* VTeSe₄ (C2/m), ultrathin sheet, 2-layer slab: r2SCAN+D3(BJ) work function Φ 5.68 eV
* Hf₄SSe₆Te (Cm), neutral hafnium vacancy (next to 2 S, 2 Se and 2 Te), 36-atom supercell: rVV10 density of states within about 0.4 eV of the Fermi energy 0.320 states/eV per atom
* UTi₂O₆ (010) (C2/m), 7.5 Å slab: r2SCAN meta-GGA EA 3.53 eV
* BaSr2MgSi2O8 (P-3m1), Cl substituting for O (6-fold site), 1 in 24: HSE06 hybrid DFT unit-cell edge length a 5.653 angstrom, unit-cell edge length c 7.042 angstrom, relative change in volume per atom 4.522 %
* Ga₂B₃N₅ (Cm), neutral gallium vacancy (site 2 of 2), 30-atom supercell, referenced to the pure elements: PET-OMat-S (machine-learned potential) defect formation energy 4.69 eV
* BaLaCuS₃ (Pnma), arsenic incorporated on the sulfur sublattice (site 1 of 3), site fraction 1/24: DFT (PBEsol) (remark: doubtful: the moment doesn't fit the electron count, so bands are partly filled on this k-mesh) total magnetization of the cell 0.889 Bohr magnetons, maximum site-projected spin moment 0.131 Bohr magnetons
* Ag₂Al (C2/c): PET-OMat-S (machine-learned potential) E_f -0.08 eV per atom
* HgZn3S2Se2 (P3m1), neutral S interstitial, 48-atom cell: PBEsol+D3(BJ) theoretical energy gap between occupied and unoccupied states 0.176 eV
* Ba4In2O (P21/m), neutral N interstitial, 28-atom cell, from the pure elements: r2SCAN meta-GGA defect formation energy -0.87 eV
* Cd₂HgS₂Te (100) (I4̄m2), 10.8 Å slab: r2SCAN meta-GGA γ_surf 0.29 J/m2
* ScAl₃As₄S₁₆ (I4̄): DFT (PBEsol) E_f -0.46 eV per atom
* Mg4Au5Al (P4/mmm): MACE-MPA-0 (machine-learned potential) (remark: without LO-TO splitting) ω_max(Γ) 251 cm-1
* CsMnTe₂ (P1̄), neutral tellurium vacancy (8-fold site), 32-atom supercell: r2SCAN meta-GGA (remark: doubtful: the moment doesn't fit the electron count, so bands are partly filled on this k-mesh) total magnetization of the cell 1.574 Bohr magnetons, maximum site-projected spin moment 4.364 Bohr magnetons
* Pb₄SnS₄Se (C2), indium incorporated on the tin sublattice, site fraction 1/5: r2SCAN+rVV10 (remark: doubtful: the cells may differ in a second way, such as a distortion that only some of them made, so their differences needn't come from the stated change) ΔE_sub -0.03 eV
* Cr3Al (Pm-3n): r2SCAN meta-GGA unit-cell edge length a 4.562 angstrom
* ordered Ga₀.₄Al₀.₆N (010) (C2/m), 8.2 Å slab: r2SCAN+D3(BJ)-ATM EA 2.27 eV
* LuHOSe (P21/m), (010) surface, 5.8 Å film: r2SCAN meta-GGA valence band maximum below the vacuum level 5.02 eV
* Cr₂Ti₃Hf₂N₇ (R3m): MACE-MPA-0 (machine-learned potential) C44 129.7 GPa, ν_H 0.286
* GdPt₂In, (101̄0)-cut slab, around 8 angstroms thick, outermost gadolinium swapped out for lanthanum: HSE06 hybrid DFT density of states within about 0.2 eV of the Fermi energy 0.398 states/eV per atom, DOS spin polarization near E_F -0.57 %, maximum site-projected spin moment 7.040 Bohr magnetons
* Sn₃Ge₅Se₂Te₆ (Cm), neutral selenium vacancy (next to 3 Ge and 3 Sn), 48-atom supercell, referenced to the pure elements: HSE06 hybrid DFT (remark: doubtful: it includes the strain energy of another functional's geometry) defect formation energy 2.33 eV
* MoGeSi (P4/mmm), (110) surface, 6.9 Å film: DFT (PBEsol) work function Φ 4.31 eV
* SrCrF6 (R-3m): HSE06 hybrid DFT maximum site-projected spin moment 2.094 Bohr magnetons
* ScTl₂BiS₄ (P2/m): HSE06 hybrid DFT theoretical largest spacing between adjacent energy levels near the Fermi level 1.170 eV, theoretical energy gap between occupied and unoccupied states 1.170 eV
* InGa₄BAs₆ (P4̄m2), neutral arsenic vacancy (next to 2 B and 2 Ga), 24-atom supercell: DFT (PBEsol) (remark: doubtful: the cell isn't fully relaxed) total magnetization of the cell 0.000 Bohr magnetons, maximum site-projected spin moment 0.000 Bohr magnetons
* InGaSTe (P-6m2), neutral Te-on-S antisite, 32-atom cell, from the pure elements: DFT-LDA (remark: doubtful: it includes the strain energy of another functional's geometry) defect formation energy 0.28 eV
* In₅Ga₃P₄As₄ (Cm): LAK (remark: doubtful: it includes the strain energy of another functional's geometry) E_f -0.44 eV per atom
* Mg₅Rh₄Ga₂ (001) (P1̄), 7.5 Å slab: optB86b-vdW (remark: doubtful: it includes the strain energy of another functional's geometry) γ_surf 1.77 J/m2
* Ag₂Cu₃NiSn₂ (Pm), neutral nickel vacancy, 32-atom supercell, referenced to the pure elements: PET-OMat-S (machine-learned potential) defect formation energy 0.36 eV
* Sc6MnGa5 (Immm): HISS density of states within about 0.4 eV of the Fermi energy 0.273 states/eV per atom
* BaInP (100) (Pnma), 3.8 Å slab: HSE06 hybrid DFT (remark: doubtful: it includes the strain energy of another functional's geometry) γ_surf 0.52 J/m2
* davemaoite (calcium metasilicate) (Pm3̄m): HISS mean atomic volume 9.0 Å³ per atom; vs observed: CaSiO3 (P-1): volume = 12.18 Å³/atom (diffraction)
* VRh₂Ga (P4/mmm): r2SCAN+SOC density of states within about 0.4 eV of the Fermi energy 0.642 states/eV per atom